{"formula": "bixbyite gallium sesquioxide", "measured": "Ga2O3 (β, C2/m): band gap 4.6 eV", "xc": "PBE", "computed VBM–CBM gap [eV]": 2.20}
{"formula": "MgGeO3", "sg": "R32", "case": "-1.2% biaxial strain in the (0001) plane", "measured": "unstrained MgGeO3 (Pbca): optical gap 5.68 eV (polycrystal, 295 K, diffuse reflectance)", "xc": "HSE06", "computed VBM–CBM gap [eV]": 4.98}
{"formula": "tetragonal Co₂Fe₃Ni", "sg": "#123", "case": "-2.4% biaxial strain parallel to (001)", "xc": "PBEsol", "computed VBM–CBM gap [eV]": 0.00}
{"formula": "stishovite (silicon(IV) oxide)", "measured": "optical gap 8.75 eV (single crystal, 290 K, optical absorption threshold)", "xc": "PBE", "computed VBM–CBM gap [eV]": 5.41}